Computed values

| crystal | symmetry | case | experiment | theory | remark | result |
|---|---|---|---|---|---|---|
| cadmium mercury zinc selenide (CdHgZn₂Se₄) | P4̄2m | - | - | Stillinger-Weber (force field) | - | shear modulus (VRH average) 25.66 GPa; Young's modulus E in the Hill approximation 67.20 GPa; C11 88.65 GPa; C12 49.56 GPa; C13 42.61 GPa; C33 83.19 GPa |
| 3R-WS₂ | - | [112̄0] axis strained uniaxially by -0.5% | unstrained WS2 (R3m): volume = 17.74 Å³/atom (diffraction) | r2SCAN+rVV10 | - | volume 18.0 Å3/atom |
| Mg3Zn2Se5 | I-4m2 | +3% uniaxial strain along [110] | - | TM | - | energy relative to the unstrained structure 2.216 meV atom⁻¹; uniaxial tensile stress (negative in compression) 1.057 GPa |
| magnesium aluminum oxide (Mg₃Al₂O₆) | R3m | - | - | PBEsol | - | me* 0.34 m_e |
| strontium calcium selenide (Sr₃CaSe₈) | P2 | +2.4% [001] uniaxial strain, lateral dimensions fixed | - | r2SCAN | - | frequency of the lowest Γ-point optical mode (negative values denote imaginary frequencies) 51.70 cm-1 |
| Na4BaAs2 | R-3m | - | - | PET-OMat-S+D3(BJ) (machine-learned potential) | - | formation energy from the elements -0.62 eV/atom |
| lanthanum palladium oxide (La₄Pd₃O₈) | I4/mmm | +1.6% biaxial strain in (001), no Poisson relaxation | - | MACE-MPA-0 (machine-learned potential) | - | energy relative to the unstrained structure 9.343 meV atom⁻¹; direction-averaged in-plane stress σip (positive for tension) 6.048 GPa |
| Hf₈CN | Fm3̄m | - | - | r2SCAN | - | frequency of the lowest Γ-point optical mode (negative values denote imaginary frequencies) 69.80 cm-1 |
| Y2OS2 | Ibam | - | - | LDA | doubtful: it includes the strain energy of another functional's geometry | formation energy from the elements -2.86 eV/atom |
| Mg2Hg2TeSe3 | Cm | - | - | SevenNet-0 (machine-learned potential) | - | formation energy from the elements -0.65 eV/atom |
| TaTiCN | P6̄m2 | - | - | PBEsol | - | formation energy from the elements -0.85 eV/atom |
| scandium copper indium silicide (Sc₃CuIn₃Si₂) | P6̄2m | - | - | BEEF-vdW | - | volume 19.6 Å3/atom |